When SrOs2O6 in P-31m, no. 162 is calculated with LDA, the mean atomic volume is 13.3 Å³/atom. When SrRh2B2N in I4/mmm (at 2.5 GPa) is calculated with HSE06, the mean atomic volume is 12.2 Å³/atom. We ran r2SCAN on CsVN2 in Fd-3m, no. 227 and found that its mean atomic volume is 18.0 Å³/atom. When BaSr2Zn in P4/mmm, no. 123 is calculated with HSE06, the mean atomic volume is 45.5 Å³/atom. When CaSn2Se3 in Immm, no. 71 is calculated with PET-OMAD-S (machine-learned potential), the mean atomic volume is 26.3 Å³/atom. We ran AM05 on BeZnB in F-43m, no. 216 and found that its mean atomic volume is 9.9 Å³/atom. When VRh in Cmmm, no. 65 (ε_[001] = +0.8%, uniaxial) is calculated with HSE06, the mean atomic volume is 13.3 Å³/atom. When unstrained VRh (P4/mmm) is measured, the volume is 13.58 Å³/atom (diffraction). When ordered GeS1.5Se0.5 in Pm, no. 6 is calculated with rVV10, the mean atomic volume is 21.3 Å³/atom. When YAg2In in Fm-3m is calculated with PET-MAD-S 1.6 (machine-learned potential), the mean atomic volume is 21.0 Å³/atom. Experimentally, it has a volume of 20.66 Å³/atom (diffraction). We ran PET-OMAD-S (machine-learned potential) on CdSnAsSb in I212121, no. 24 and found that its mean atomic volume is 31.0 Å³/atom. When TaNb6Ag in Pm-3, no. 200 is calculated with HSE06, the mean atomic volume is 18.0 Å³/atom. When Ag2Sc4BiAsSe4 in C222, no. 21 is calculated with r²SCAN+rVV10+SOC, the mean atomic volume is 28.6 Å³/atom. We ran OFR2 on HfFeIrIn in F-43m (-1.2% biaxial strain in the (110) plane) and found that its mean atomic volume is 15.5 Å³/atom. We ran PBEsol on V2B3 in Cmcm, no. 63 (-2% isotropic strain within the (001) plane) and found that its mean atomic volume is 7.9 Å³/atom. In the lab, unstrained V2B3 (Cmcm) shows a volume of 8.41 Å³/atom (diffraction). We ran PBEsol on BeZn2O3 in Cmc21, no. 36 and found that its mean atomic volume is 9.8 Å³/atom. We ran HSE06 on chalcopyrite zinc silicon nitride (+2% isotropic strain within the (110) plane) and found that its mean atomic volume is 10.5 Å³/atom. We ran r²SCAN+rVV10 on GeSiC3 in R-3m and found that its mean atomic volume is 10.3 Å³/atom. We ran PET-MAD-S 1.6 (machine-learned potential) on FeRu3Ga12 in Amm2, no. 38 (+2.4% isotropic strain within the (001) plane) and found that its mean atomic volume is 17.7 Å³/atom. When Ta4FeCo in I422 is calculated with HSE06, the mean atomic volume is 15.3 Å³/atom. We ran BLYP+D4 on chalcopyrite silver gallium telluride and found that its mean atomic volume is 30.5 Å³/atom. When it is measured, the volume is 29.51 Å³/atom (diffraction). When D019 WCo3 in P63/mmc, no. 194 is calculated with PET-OMat-S (machine-learned potential), the mean atomic volume is 11.5 Å³/atom. When it is measured, the volume is 11.69 Å³/atom (diffraction). We ran r2SCAN on CdTiRuIr in Imm2, no. 44 and found that its mean atomic volume is 15.4 Å³/atom. We ran HSEsol on Ru2Co2PtNi in P4/mmm and found that its mean atomic volume is 12.7 Å³/atom. When Zr2VGaN in Cmc21 is calculated with PET-OMat-S (machine-learned potential), the mean atomic volume is 15.4 Å³/atom.